First-principles data

Q: What does PBEsol+D3 give for In8SeS7 [Cm]?
A: The cell volume per atom is 22.9 A^3/atom.

Task: estimate the PBE+D3(BJ) result for a sheet of TaHfSe4 [No. 10] (layer number N = 1).
Answer: E_f -0.92 eV per atom

Task: estimate the PBEsol result for monoclinic sodium azide(1 0 0) surface (14.8-Å-thick slab).
Answer: calculated min. direct gap 4.097 eV

Q: What does r²SCAN give for hexagonal close-packed lutecium(11-20) surface (8.6-Å-thick slab)?
A: The density of states within about 0.2 eV of the Fermi energy is 1.768 states/eV per atom.

Task: estimate the HSE06 result for MgHg2SeTe2(1 0 0) surface [No. 119] (9.2-Å-thick slab).
Answer: calculated min. direct gap 1.551 eV

Q: What does PBE+D3 give for CuLiS(1 0 1) surface [No. 131] (12.7-Å-thick slab)?
A: The electron affinity is 2.32 eV.

Measurements on the (110) surface of InP (F-43m) find a surface energy of 0.86 J/m² (single crystal, (110) face, indentation bend fracture).
Q: What does PBE give for zinc-blende indium monophosphide(1 1 0) surface (6.2-Å-thick slab)?
A: The specific surface energy is 0.62 J m⁻².

Q: What does WC give for a neutral H interstitial defect (H_i) in Cu4KS3 [No. 123] (supercell size: 32 atoms)?
A: The density of states within about 0.4 eV of the Fermi energy is 0.389 states/eV per atom.

Task: estimate the PBE+D3(BJ) result for BiSbTe3 [No. 10].
Answer: cell length a 7.509 Å, b-axis length 4.325 Å, lattice parameter c 10.36 Å and conventional unit-cell parameter β 104.0 degrees

Q: What does r²SCAN give for a neutral vacancy on the Pd sublattice (V_Pd) (site 2 of 2) in Ni2Pd3PtSi3 [No. 38] (supercell size: 36 atoms)?
A: The density of states within about 0.4 eV of the Fermi energy is 0.237 states/eV per atom.

Task: estimate the LDA result for Ir3PdSi8 [No. 65].
Answer: E_f -0.52 eV per atom

Q: What does PBEsol give for GeC3Si4O16 [No. 5] (remark: doubtful)?
A: The hole effective mass (harmonic mean over directions) is 5.896 m0.

Task: estimate the r²SCAN result for MoWGeSi3 [No. 38].
Answer: cell length a 4.576 Å, b-axis length 4.582 Å, lattice parameter c 7.907 Å, calculated density 8.747 g/cm3, average nearest-neighbour interatomic distance 2.602 Å and minimum distance between any two atoms 2.575 Å

Q: What does rev-vdW-DF2 give for a neutral Cu interstitial defect (Cu_i) in MoWSeTe3 [No. 156] (supercell size: 24 atoms)?
A: The displacement d_max of the most displaced host atom is 0.127 Å.

Q: What does PBEsol give for rock-salt cadmium monosulfide [No. 225]?
A: The calculated highest occupied to lowest unoccupied eigenvalue gap is 0.121 eV.

Task: estimate the MACE-MPA-0 (machine-learned potential) result for ZnSc2O4 spinel.
Answer: Voigt–Reuss–Hill shear modulus 70.01 GPa, Young's modulus (Voigt–Reuss–Hill average) 183.0 GPa, elastic tensor component C11 224.4 GPa, elastic tensor component C12 124.6 GPa, elastic tensor component C44 87.81 GPa and νH 0.307

In experiments on W0.5Mo0.5Se2 (monolayer, P63/mmc), the optical gap is 1.65 eV (monolayer, 12 K, photoluminescence).
Task: estimate the optB88-vdW result for a neutral vacancy on the Se sublattice (V_Se) (next to 3 W) in ordered W0.5Mo0.5Se2 [No. 187] (biaxial ε∥ = +0.75% on (0001), 24 atoms/cell).
Answer: calculated maximum gap around the Fermi energy 0.497 eV and calculated highest occupied to lowest unoccupied eigenvalue gap 0.497 eV

In the lab, bulk ZnO (P63mc) shows a band gap of 3.4 eV.
Q: What does HSE06@PBE give for the (10-10) face of zincite (zinc monoxide) (8.5-Å-thick slab)?
A: The calculated band gap Eg is 2.63 eV.

Q: What does GFN1-xTB (tight binding) give for HfGeSi4N8 [Pm]?
A: The cell volume per atom is 12.2 A^3/atom.

Task: estimate the PBE result for ordered AlSb0.5As0.5 [No. 115].
Answer: compression modulus 57 GPa

Q: What does PBEsol give for substitutional Ge on the In site (Ge_In) in In2AgNa3 [No. 227] (sublattice concentration 1/8)?
A: The cell length a is 13.48 Å, the average distance from the impurity site to the 12 nearest atoms is 3.091 Å and the ΔV/V (per-atom volumes) is -1.301 %.

Q: What does LDA give for B2 CdSr?
A: The density of states within about 0.4 eV of the Fermi energy is 0.680 states/eV per atom.

Task: estimate the r²SCAN result for orthorhombic silver indium disulfide(0 1 0) surface (12.3-Å-thick slab).
Answer: electron affinity 4.60 eV

Task: estimate the PBE+D3(BJ) result for a sheet of vanadium trichloride (VCl3) [No. 148] (layer number N = 1).
Answer: work function 5.83 eV

Task: estimate the rev-vdW-DF2 result for a neutral Ti vacancy in Ti2CN [R-3m] (28-atom cell).
Answer: density of states within about 0.4 eV of the Fermi energy 0.224 states/eV per atom

As measured, Fe (Im-3m) has an ordered moment of 2.2 μB (bcc, for Fe, 0 K, neutron diffraction).
Task: estimate the PBE result for elemental iron (Fe) [No. 229].
Answer: density of states within about 0.2 eV of the Fermi energy 0.913 states/eV per atom, mean magnitude of the group velocity on the Fermi surface 4.392 10⁵ m/s, spin polarization around the Fermi energy 41.01 % and highest spin moment of any atom 2.062 μ_B

Task: estimate the PBE+D3 result for CrB-type strontium monosilicide(1 0 0) surface [No. 63] (7.2-Å-thick slab) (remark: doubtful: it includes the strain energy of another functional's geometry).
Answer: specific surface energy 1.06 J m⁻²

Q: What does PBE give for Al3Ir(11-20) surface [No. 194] (4.3-Å-thick slab)?
A: The average nearest-neighbour interatomic distance is 2.522 Å, the film thickness t from the outermost nuclear positions is 2.646 Å and the minimum distance between any two atoms is 2.484 Å.

Q: What does PBE give for tetragonal strontium acetylide(1 1 0) surface [No. 139] (11.6-Å-thick slab)?
A: The specific surface energy is 0.34 J m⁻².

Experimentally, YKS2 (R-3m) has a = 4.022, c = 21.884 Å (293 K, diffraction).
Q: What does PBEsol give for YKS2 [No. 166]?
A: The cell length a is 3.995 Å, the lattice parameter c is 21.76 Å, the calculated density is 3.183 g/cm3, the average nearest-neighbour interatomic distance is 2.842 Å and the mean separation ⟨d⟩ between sulfur and its 3 closest neighbors is 2.737 Å.

Task: estimate the r2SCAN+D3(BJ) result for neutral In on the Zn site (In_Zn) in rhombohedral zinc thioindate (supercell size: 28 atoms, reference: pure elements).
Answer: defect formation enthalpy ΔHf 0.21 eV

In experiments on Cu (Fm-3m), the mean surface energy is 1.725 J/m² (crystal-vapour).
Task: estimate the SevenNet-l3i5 (machine-learned potential) result for the (111) surface of Cu [Fm-3m] (4.1 Å film).
Answer: specific surface energy 1.31 J m⁻²